1. Sc$_2$RuSi$_2$ (C2/m): DFT-r2SCAN theoretical band-gap energy 0.00 eV
2. ZnAlSbTe (P3m1): DFT-HSE06 theoretical band-gap energy 1.51 eV
3. nine-layer rhombohedral BaRuO$_3$: DFT-r2SCAN theoretical band-gap energy 0.00 eV
4. Er3Cu4Ge4 (Immm): DFT-r2SCAN (remark: 4f levels left out) theoretical band-gap energy 0.00 eV
5. Cd$_4$OS$_3$ (Pmn2$_1$): DD-RSH-CAM with spin-orbit coupling theoretical band-gap energy 2.33 eV
6. chalcopyrite Ga2AsP (I-42d): HSE06+D3 theoretical band-gap energy 2.05 eV [observed: Ga2AsP (alloy, F-43m): band gap 2.0 eV (300 K)]
7. Pb$_7$AlTi$_8$O$_{24}$ (Cm): B3LYP theoretical band-gap energy 1.61 eV
8. Ca$_4$As$_3$ (Pbam): DFT-HSE06 theoretical band-gap energy 1.13 eV
9. Bi4As2Se3 (P-3m1): HSE06+D3 theoretical band-gap energy 0.38 eV
10. Ag$_2$Ga (P-62m): MS2 theoretical band-gap energy 0.00 eV
11. Ca2Bi2O5 (P21/m): HSEsol theoretical band-gap energy 3.00 eV
12. KInAl$_2$Te$_4$ (I422): DFT-HSE06 theoretical band-gap energy 2.62 eV
13. TiSiO$_4$ (Cmmm): DFT-HSE06 theoretical band-gap energy 2.76 eV
14. Lu$_7$Y$_8$VO$_{16}$(O$_2$)$_8$ (Cm): DFT-HSE06 theoretical band-gap energy 4.20 eV
15. SrNb$_2$O$_6$ (C2/c): DFT-HSE06 theoretical band-gap energy 4.67 eV [observed: SrNb2O6 (P21/c): band gap 4.18 eV (powder, UV-vis diffuse reflectance absorption edge)]
16. BiGaO$_3$ (Pcca): DFT-HSE06 theoretical band-gap energy 3.10 eV